1. Ga2AlPAs2 (space group Cm): BLYP cell volume per atom 23.8 Å3/atom
2. LiNbO3-type MgSiO3, at p = 1.5 GPa: M06 calculated energy gap 8.55 eV [measured: MgSiO3 (enstatite, Pbca) at ambient pressure: band gap = 8.8 eV (300 K, normal-incidence specular reflectance)]
3. hexagonal La2ZnNiSb2 (lanthanum zinc nickel antimonide) (space group P-6m2): DFT (r2SCAN) cell volume per atom 25.0 Å3/atom
4. Ba3SrSn2S8 (space group C2): hybrid DFT (HSE06) cell volume per atom 29.9 Å3/atom
5. LaSiGe (space group P6/mmm): DFT (PBEsol) average DOS within approximately ±0.2 eV of the Fermi level 0.716 states/eV per atom, direction-averaged Drude plasma frequency 5.582 eV, ω_p (basal plane) 6.141 eV, unscreened plasma frequency along c 4.249 eV, ρ × λ (directional average) 9.633 10⁻¹⁶ Ω m², bulk resistivity × MFP, basal plane 8.266 10⁻¹⁶ Ω m²
6. trigonal As1 Hg1 P1 (space group P3m1): PET-OMAD-S (machine-learned potential) ΔH_f 0.07 eV atom⁻¹
7. tetragonal Ta2Se (tantalum selenide) (space group P4/nmm): rVV10 cell volume per atom 19.8 Å3/atom [measured: volume = 18.67 Å³/atom (diffraction)]
8. monoclinic ScInAl2N4 (scandium indium aluminum nitride) (space group Cm): HSE12s cell volume per atom 10.0 Å3/atom
9. tetragonal Br2 Cl4 Cs2 Ru1 (space group I4/mmm): HSE12s max. atomic spin moment m_s 1.754 μ_B
10. MoPd2 (space group I4/mmm): TM ΔH_f 0.06 eV atom⁻¹
11. trigonal ZrNi2As2 (zirconium nickel arsenide) (space group P-3m1): vdW-DF3-opt2 average DOS within approximately ±0.2 eV of the Fermi level 0.644 states/eV per atom
12. orthorhombic Mg1 N1 O1 Sc1 (space group Pmma): DFT (r2SCAN) electron effective mass m* 0.73 m0
13. RbAgH2Br4 (space group I222): DFT (r2SCAN) lowest optical phonon frequency at Γ (imaginary shown as negative) 16.70 cm⁻¹, average high-frequency dielectric constant 3.088, directionally averaged long-wavelength refractive index 1.757
14. In4PAs2Sb (space group I-42m): DFT (PBEsol) VRH shear modulus G 25.94 GPa, E_Hill 67.12 GPa, second-order elastic constant C11 77.26 GPa, second-order elastic constant C12 42.78 GPa, second-order elastic constant C13 43.09 GPa, second-order elastic constant C33 76.22 GPa
15. tetragonal intermetallic LaMgPd2Zn (space group I-4m2): hybrid DFT (HSE06) average DOS within approximately ±0.2 eV of the Fermi level 0.395 states/eV per atom
16. chalcopyrite CuInSe2: SevenNet-l3i5 (machine-learned potential) cell volume per atom 25.4 Å3/atom [measured: volume = 24.30 Å³/atom (293 K, diffraction)]